Simulation summary

Crystal & Space group & System & Method & Remark & Result & experiment \\
\hline
manganese(II) carbonate & #13 & B incorporated on the C sublattice, on 1 of 6 sublattice sites & HISS & not the ground state; doubtful & calculated widest gap near the Fermi level 2.275 eV & - \\
cubic AlP & - & - & hybrid DFT (HSE06) & - & calculated widest gap near the Fermi level 2.359 eV; calculated gap between filled and empty levels 2.359 eV & band gap 2.45 eV (300 K, indirect absorption edge) \\
trigonal Ga$_{3}$Al$_{2}$BAs$_{6}$ & P3m1 & neutral boron antisite on the gallium site (site 1 of 3), cell size N$_{atoms}$ = 48 & hybrid DFT (HSE06) & - & calculated widest gap near the Fermi level 0.812 eV; calculated gap between filled and empty levels 0.812 eV & - \\
tetragonal InAlPAs & P-4m2 & neutral arsenic antisite on the phosphorus site, cell size N$_{atoms}$ = 32 & DD-r2SCANH & - & calculated widest gap near the Fermi level 2.167 eV; calculated gap between filled and empty levels 2.167 eV & - \\